DFT results

## Ti3Te4 (C2/m)
r2SCAN+rVV10 results
heat of formation: -0.9 eV atom⁻¹

## TiCuGe$_2$ (P4/nmm)
DFT (r2SCAN) results
heat of formation: -0.3 eV atom⁻¹

## CAs2O5 (P1)
r2SCAN+rVV10 results
heat of formation: -1.3 eV atom⁻¹

## Hf4C3N (R-3m)
DFT (r2SCAN) results
heat of formation: -1.3 eV atom⁻¹

## Co1.5Ir0.5Al9 (P21/c), random alloy
DFT (r2SCAN) results
heat of formation: -0.3 eV atom⁻¹

## TiP$_2$O$_7$ (Pa-3)
DFT (r2SCAN) results
heat of formation: -2.7 eV atom⁻¹

## MgSi(P$_{1-x}$As$_x$)$_2$ (x = 0.6335) (I-42d), random solid solution
DFT (r2SCAN) results
heat of formation: -0.5 eV atom⁻¹

## Ge0.875Cu0.125Se (Pnma), random alloy
r2SCAN+rVV10 results
remark: The cell didn't keep the structure that is given, since its atoms moved up to 0.9 Å from their sites, so its values are those of a distorted form
heat of formation: -0.2 eV atom⁻¹

## Sr$_2$V$_{0.75}$Mn$_{0.25}$O$_4$ (I4/mmm), random solid solution
r2SCAN+U results
heat of formation: -2.9 eV atom⁻¹

## ErPO$_4$ (I4$_1$/amd)
DFT (r2SCAN) results
heat of formation: -3.3 eV atom⁻¹
experimental value: formation enthalpy = -1985 kJ/mol (powder, 298 K, oxide-melt drop solution calorimetry)

## TlTeF$_5$ (Pnma)
r2SCAN+rVV10 results
heat of formation: -2.2 eV atom⁻¹

## Cu2HgSiSe2S2 (Pmn21), random alloy
DFT (r2SCAN) results
heat of formation: -0.4 eV atom⁻¹

## PbTiO$_3$ (C2/m)
r2SCAN+rVV10 results
heat of formation: -2.5 eV atom⁻¹
experimental value: PbTiO3 (P4mm): formation enthalpy = -1191 kJ/mol (single crystal, 298 K, Knudsen effusion mass spectrometry with DSC heat capacities)

## Zr$_x$Hf$_{1-x}$VSi (x = 0.5) (P4/nmm), random solid solution
DFT (r2SCAN) results
heat of formation: -0.8 eV atom⁻¹

## Sr$_3$V$_{1.5}$Mn$_{0.5}$O$_7$ (I4/mmm), random solid solution
r2SCAN+U results
heat of formation: -2.9 eV atom⁻¹

## Rb4Au2BrCl (P2/m)
r2SCAN+rVV10 results
heat of formation: -1.1 eV atom⁻¹